DFT results

(100)-oriented ordered Ge0.5Si0.5O2 surface (Pmn21), 4.2 Å film
functional: HSE06@PBE
ionization energy: 8.6 eV

CuO4Sn3 (P4mm), Ga_Sn (site 3 of 3), 1 in 12
functional: rev-vdW-DF2
substitution energy: 0.1 eV

CsF6GeRb (F-43m)
functional: PBE
density: 3.706 g/cm³
mean distance to the nearest neighbour: 2.142 Å
lattice constant a: 8.987 Å
mean distance from Rb to its 12 nearest neighbours: 3.203 Å
mean distance from Cs to its 12 nearest neighbours: 3.203 Å

TaW2 (Fmmm), neutral H_i, 36-atom cell
functional: r2SCAN
density of states within about 0.4 eV of the Fermi level: 0.425 states/eV per atom

MnO3Ti (R3c)
functional: PBEsol
largest spin moment on one atom: 3.763 μB
measured: ordered moment 3.9 μB (for Mn, at 2 K, by neutron diffraction)

TaMoS4 (P-6m2), neutral S vacancy (next to 3 Ta), 24-atom cell
functional: PBE+D3(BJ)
density of states within about 0.4 eV of the Fermi level: 0.251 states/eV per atom

4H-Ag, Pt_Ag (site 2 of 2), 25% Pt
functional: r2SCAN
density of states within about 0.4 eV of the Fermi level: 0.326 states/eV per atom

AlCu2InO4 (P-3m1)
functional: r2SCAN
volume: 12 Å³/atom

Al3GaMg2O8 (Cm), neutral V_O (site 2 of 8), 28-atom cell, from the pure elements
functional: PBE
remark: doubtful: it includes the strain energy of another functional's geometry
defect formation energy: 4.2 eV

MnTe2 (Pa-3), Bi_Te, 1 in 16
functional: r2SCAN
remark: not the ground state
density of states within about 0.4 eV of the Fermi level: 0.437 states/eV per atom
spin polarisation near the Fermi level: 11.29 %
net spin moment of the cell: 26.96 μB
largest spin moment on one atom: 3.797 μB

(11-20)-oriented ordered Hf0.5Zr0.5N surface (P-6m2), 6.3 Å film
functional: PBEsol
work function: 3.8 eV

L10 AlTi
functional: MEAM (force field)
volume: 17 Å³/atom

MoSTe3W, isolated sheet
functional: HSEsol
calculated band gap: 0.0 eV

CoNiSi (F-43m)
functional: PBEsol
lattice constant a: 5.299 Å

Cs6InAs3 (P21/m), (010) surface, 12.9 Å film
functional: HSE06@PBE
calculated band gap: 0.7 eV

(11-20)-oriented Cd2HgS2Se surface (P3m1), 6.3 Å film
functional: HSE06
ionization energy: 6.2 eV

Sn2PbGe5Te2Se6 (Cm)
functional: r2SCAN+rVV10
hole mass (harmonic mean over directions): 0.537 m_e

ordered In0.5Ga0.5S (P63mc), isolated sheet, 1 layer
functional: LDA
remark: doubtful
electron affinity: 4.2 eV

(111)-oriented L12 Ir3Ta surface (Pm-3m), 9.1 Å film
functional: WC
density of states within about 0.2 eV of the Fermi level: 0.825 states/eV per atom

Bi2S3Sb2Se3 (Cm), isolated sheet, 2 layers
functional: PBE+D4
remark: doubtful
ionization energy: 5.7 eV

Sn3N4 (I41/amd), Al substituting for Sn (4-fold site), 1 in 12
functional: PBE
remark: doubtful
net spin moment of the cell: 0.943 μB

A15 Ta3Si (Pm-3n)
functional: PBEsol
remark: doubtful
density of states within about 0.4 eV of the Fermi level: 0.875 states/eV per atom

(100)-oriented As4VY surface (Pmn21), 3.5 Å film
functional: LDA
mean distance to the nearest neighbour: 2.504 Å
distance between the film's outermost nuclei: 2.256 Å
shortest distance between two atoms: 2.413 Å

(100)-oriented ordered Ta0.25Nb0.75N surface (Imm2), 7.4 Å film
functional: PBE
remark: doubtful: it includes the strain energy of another functional's geometry
surface energy: 2.6 J/m2

Ge2CO2 (I-4m2), under -0.5% of biaxial strain in the (001) plane (on the ordered crystal's own axes)
functional: HSE06
calculated widest gap near the Fermi level: 2.822 eV
calculated gap between filled and empty levels: 2.822 eV

SrPbPI (R3m), sheet, 1 layer
functional: rev-vdW-DF2
remark: doubtful
ionization energy: 6.3 eV

HLiO (P4/nmm), isolated sheet, 3 layers
functional: PBE+D3(BJ)
calculated smallest direct gap: 3.895 eV

CdMgO6Sn2 (R3), Nb_Sn (site 1 of 2), 1 in 8
functional: r2SCAN
lattice constant a: 5.401 Å
lattice constant c: 14.42 Å
mean distance from the doped site to its 6 nearest neighbours: 2.024 Å
change in volume per atom: 0.546 %

inverse spinel Ga2MgO4 (Imma), Sn_Ga (4-fold site), 1 in 16
functional: PBE+D3
remark: doubtful: it includes the strain energy of another functional's geometry
substitution energy: 2.2 eV

NbTi (Pm-3m)
functional: PBE
density: 6.728 g/cm³
mean distance to the nearest neighbour: 2.826 Å
mean distance from Nb to its 8 nearest neighbours: 2.826 Å
mean distance from Ti to its 8 nearest neighbours: 2.826 Å

FLi (Fm-3m), neutral Li_i, 54-atom cell
functional: PBE
largest shift of a host atom: 0.405 Å

PtCu4 (R-3m), (10-11) surface, 6.8 Å film
functional: PBEsol
surface energy: 1.9 J/m2